Calculations on orthorhombic GaNbO4 (space group No. 26) with PBE yield an electron band mass of 0.92 m0.

With r2SCAN, we obtain for monoclinic Si3CO8 (space group No. 5) a bulk modulus B of 38 GPa.

With PBE, we obtain for monoclinic Pt5NiGe2Si2 (space group No. 8) (-1% equibiaxial strain in (001)) a DOS at E_F of 0.368 states/eV per atom.

Calculations on WMoN2 (space group P-3m1) (-1% uniaxial strain along [0001]) with PBEsol yield a lattice constant a of 2.839 Å, a lattice parameter c of 5.644 Å, a ρ_calc of 12.97 g/cm3, a mean nearest-neighbour distance of 2.161 Å, a minimum first-shell coordination distance d_min of W of 2.159 Å and a maximum first-shell bond length around tungsten of 2.159 Å.

Calculations on hexagonal Ni6Si2Ge (space group No. 174) (at a pressure of 20 GPa) with PBE yield a calculated energy gap of 0.00 eV.

Calculations on β-PbF2 (at a pressure of 2.5 GPa) with GW (G0W0 from PBE) yield a calculated energy gap of 6.41 eV. Measurements on PbF2 (cubic, Fm-3m) at ambient pressure find a band gap of 5.0 eV.

With SevenNet-0 (machine-learned potential), we obtain for LaYAl2O6 (space group I-42m) (-1.6% uniaxial strain along [100]) a V/N of 10.7 A^3/atom.

Calculations on rhombohedral PdAuAgPb (space group No. 166) (at a pressure of 5 GPa) with r2SCAN yield a calculated energy gap of 0.00 eV.

Calculations on B1 SrSe with r2SCAN (remark: without LO-TO splitting) yield a top zone-centre optical mode of 137 cm-1. As measured, SrSe (Fm-3m) has a zone-centre TO phonon of 141 cm⁻¹.

Calculations on trigonal ordered GaTe0.5Se0.5 (space group No. 156) (at a pressure of 4 GPa) with r²SCAN+D3(BJ) yield a calculated energy gap of 0.60 eV. In experiments on GaTe0.5Se0.5 (alloy, monoclinic, C2/m), the band gap is 1.8 eV (nanostructure, photoluminescence).

Calculations on CuScF4 (space group R-3m) with PBE yield a ρ_calc of 4.165 g/cm3, a mean nearest-neighbour distance of 2.147 Å, a lattice constant a of 3.730 Å, a lattice parameter c of 18.31 Å and a ⟨d_NN⟩ (Sc site, 8-fold coordination) of 2.161 Å.

With WC, we obtain for cubic MnHg (space group No. 221) a D(E) averaged from about 0.4 eV below to about 0.4 eV above E_F of 0.551 states/eV per atom and a highest spin moment of any atom of 3.806 Bohr magnetons. Experiment gives it an ordered moment of 3.7 μB (powder, for Mn, neutron diffraction).

With PET-OMat-S (machine-learned potential), we obtain for tetragonal LaCeNiO4 (space group No. 107) (remark: doubtful: it relaxed to a cell whose proportions differ from the given one's by over 8%) a G_H of 65.63 GPa, a Hill-averaged Young's modulus of 170.4 GPa, an elastic modulus C11 of 249.3 GPa, an elastic modulus C12 of 51.45 GPa, an elastic modulus C13 of 103.9 GPa and an elastic modulus C33 of 256.4 GPa.

Calculations on monoclinic In4SiO8 (space group No. 12) (at a pressure of 4.5 GPa) with PBEsol yield a calculated energy gap of 1.33 eV.

With r2SCAN, we obtain for rhombohedral Hf3ZrCN3 (space group No. 160) (remark: doubtful: it includes the strain energy of another functional's geometry) a formation enthalpy of -1.81 eV per atom.

Calculations on Ca2OF2 (space group Cmmm) (at 3 GPa) with PBEsol yield an electron band mass of 0.64 m0.

With r2SCAN, we obtain for rhombohedral FeZrO3 (space group No. 148) a magnetization M of 0.00 μ_B/atom.

With Buckingham (force field), we obtain for alpha-PbO2-type TiO2 (under uniaxial strain of +2% in the [010] direction) a strain energy of 2.719 meV/atom and a longitudinal stress in uniaxial tension (+) or compression (−) of 4.346 GPa.

Calculations on trigonal Sc2GaN3 (space group No. 164) with LDA yield a calculated energy gap of 0.68 eV.

With PBEsol, we obtain for rhombohedral Mg2Ni3P (space group No. 166) (under uniaxial strain of +1% in the [0001] direction) a D(E) averaged from about 0.2 eV below to about 0.2 eV above E_F of 0.500 states/eV per atom, a strain energy of 0.936 meV/atom and a longitudinal stress in uniaxial tension (+) or compression (−) of 2.474 GPa.

Calculations on tetragonal CaPbTi2O6 (space group No. 123) with MACE-MPA-0 (machine-learned potential) yield a V/N of 12.2 A^3/atom.

With PBE, we obtain for orthorhombic ZnGeN2 (space group Pna21) (-1.5% biaxial strain in the (001) plane) a calculated lowest direct band-gap energy E_dir of 1.823 eV. In experiments on unstrained ZnGeN2 (Pna21), the band gap is 3.42 eV (powder).

With LDA, we obtain for SiGe (space group P3m1) (+3.6% biaxial strain in the (0001) plane) a calculated energy gap of 0.00 eV. As measured, Si0.5Ge0.5 (alloy, amorphous) has an optical gap of 1.45 eV (film, hydrogenated a-Si,Ge:H, about 50 at.% Ge, glow discharge, Tauc plot).

With HSE06, we obtain for cubic MnZrF6 (space group Fm-3m) a magnetization M of 0.62 μ_B/atom.

With MACE-MPA-0+D3(BJ) (machine-learned potential), we obtain for rhombohedral CuBiAsCl (space group No. 160) (at a pressure of 4 GPa) a V/N of 23.5 A^3/atom.

With PBE, we obtain for antifluorite Li2Te (under uniaxial strain of +0.75% in the [001] direction) a ρ_calc of 3.386 g/cm3, a mean nearest-neighbour distance of 2.825 Å, a minimum first-shell coordination distance d_min of Li of 2.825 Å, a maximum first-shell bond length around lithium of 2.825 Å and an average strain perpendicular to the loading direction of -0.186 %. In experiments on unstrained Li2Te (fluorite, Fm-3m), the density is 3.39 g/cm³ (X-ray).

Calculations on WZ InP (-1% equibiaxial strain in (0001)) with GFN1-xTB (tight binding) yield a strain energy of 2.126 meV/atom and a mean in-plane stress σ_∥ (positive = tensile) of -1.289 GPa.

Calculations on tetragonal ZnO (space group No. 136) (at a pressure of 3 GPa) with Tersoff (force field) yield a V/N of 12.7 A^3/atom. Experimentally, ZnO (P63mc) at ambient pressure has a volume of 11.90 Å³/atom (293 K, diffraction).

With PBE+D3(BJ), we obtain for rhombohedral ordered GaSe0.5S0.5 (space group No. 160) (at a pressure of 3 GPa) a lattice constant a of 3.638 Å, a lattice parameter c of 22.42 Å, a ρ_calc of 4.854 g/cm3, a mean nearest-neighbour distance of 2.392 Å, a minimum first-shell coordination distance d_min of Ga of 2.357 Å and a maximum first-shell bond length around gallium of 2.434 Å.

With LDA, we obtain for InGa4P3As2 (space group R3m) a directionally averaged hole effective mass (harmonic mean) of 0.133 m0.

Calculations on a nanosheet of Sb2Te3 with HSE03 yield an E_vac − E_CBM of 4.16 eV.

With PBEsol, we obtain for trigonal PbAlGeH (space group No. 156) (under uniaxial strain of +1.5% in the [0001] direction) an average strain perpendicular to the loading direction of -0.308 %.